## WMoSiGe3 [Cm]
PET-OMAD-S (machine-learned potential) results
K0: 185 GPa

## Sc2Ni2Ge [Immm]
MS1 results
DOS within ~0.2 eV of EF: 0.691 states/eV per atom

## LiTaOsGe [F-43m]
MS2 results
average electron effective mass: 0.36 m₀

## VCrNi8 [P4/m], +2.4% biaxial strain in the (001) plane, other dimensions held
HSE06 results
calculated E_gap: 0.00 eV

## ZrO2 (zirconium(IV) oxide) [P42/nmc], ε_[001] = -1%, uniaxial
PET-MAD-S 1.6+D3(BJ) (machine-learned potential) results
energy difference ΔE with respect to the unstrained lattice: 1.032 meV per atom
σ_uniaxial (tensile > 0): -3.016 GPa

## Sn2OFBr [Cmme], +3.6% shear strain between [010] and [001]
r2SCAN results
remark: without LO-TO splitting
maximum zone-center phonon frequency (no LO-TO splitting): 427 cm⁻¹

## SrNi2In3 [P6/mmm]
HSE06 results
calculated E_gap: 0.00 eV

## RbIBr2 (rubidium dibromoiodate) [R-3m]
r2SCAN+D3(BJ)-ATM results
relative permittivity εr (electronic contribution, averaged over directions): 3.647
long-wavelength index of refraction (isotropic average): 1.910
Δn (ne − no): 0.631

## ScGe [P21/m]
LDA (VWN) results
DOS within ~0.4 eV of EF: 0.537 states/eV per atom

## HfTi3Si2C6 [P3m1]
r2SCAN results
volume per atom: 12.6 A^3/atom

## BaSnSSe [Pmm2]
PET-OMat-S (machine-learned potential) results
formation energy: -1.22 eV/atom

## Ba3SrPt2I2 [Pm]
PBEsol results
aggregate compressional wave velocity VP: 2.651 km/s
isotropic aggregate VS: 1.403 km/s
Debye temperature from elastic constants: 143.8 K

## Ge4SSeTe2 [R3m], (0001) in-plane biaxial strain of -1.5%, no out-of-plane cell relaxation
PBEsol results
energy difference ΔE with respect to the unstrained lattice: 4.685 meV per atom
direction-averaged in-plane stress σip (positive for tension): -2.217 GPa

## BaRhCoP2 [I-4m2], constrained to the BaRhCoAs2 lattice
HSE06 results
remark: without LO-TO splitting
maximum zone-center phonon frequency (no LO-TO splitting): 369 cm⁻¹

## GaAlN2 [P3m1], under biaxial strain of +1.2% in the (10-10) plane
BEEF-vdW results
calculated smallest direct gap: 2.545 eV

## L12 TiPt3 [Pm-3m], -2% uniaxial strain along [111]
HSE06 results
calculated E_gap: 0.00 eV

## TaGeSb [P4/nmm]
vdW-DF-cx results
formation energy: -0.24 eV/atom

## K2CaH3F [Immm]
mBJ results
calculated smallest direct gap: 5.725 eV

## NbMoCu [P4/nmm]
PET-OMat-S (machine-learned potential) results
volume per atom: 15.5 A^3/atom

## NbW [Cmme]
PET-OMAD-S (machine-learned potential) results
GH: 69.18 GPa
Young's modulus E in the Hill approximation: 187.0 GPa
Poisson's ratio (Hill): 0.352
aggregate compressional wave velocity VP: 4.668 km/s
isotropic aggregate VS: 2.233 km/s
Debye temperature from elastic constants: 293.3 K

## TiNb2TaC4 [Pmm2]
r2SCAN results
λe-ph: 0.773
mean free path of electrons at room temperature: 3.958 nm

## SrCa2SSe2 [Immm], under biaxial strain of -3.6% in the (001) plane
r2SCAN results
length of lattice vector a: 4.068 Å
unit-cell parameter b: 5.758 Å
c-axis length: 12.97 Å
crystallographic density Dx: 3.910 g/cm^3
mean nearest-neighbour (NN) spacing: 2.883 Å
minimum first-shell distance around S: 2.879 Å

## CaAgMgSi2 [I-4m2]
PBEsol results
DOS within ~0.2 eV of EF: 0.191 states/eV per atom
GH: 47.30 GPa
Young's modulus E in the Hill approximation: 116.2 GPa
second-order elastic constant C11: 124.0 GPa
second-order elastic constant C12: 36.76 GPa
second-order elastic constant C13: 41.76 GPa

## LiZnP [F-43m], -2% biaxial strain in the (111) plane
PBEsol results
remark: without LO-TO splitting
maximum zone-center phonon frequency (no LO-TO splitting): 402 cm⁻¹
observed: unstrained LiZnP (F-43m): highest zone-centre phonon = 363 cm⁻¹ (Raman scattering)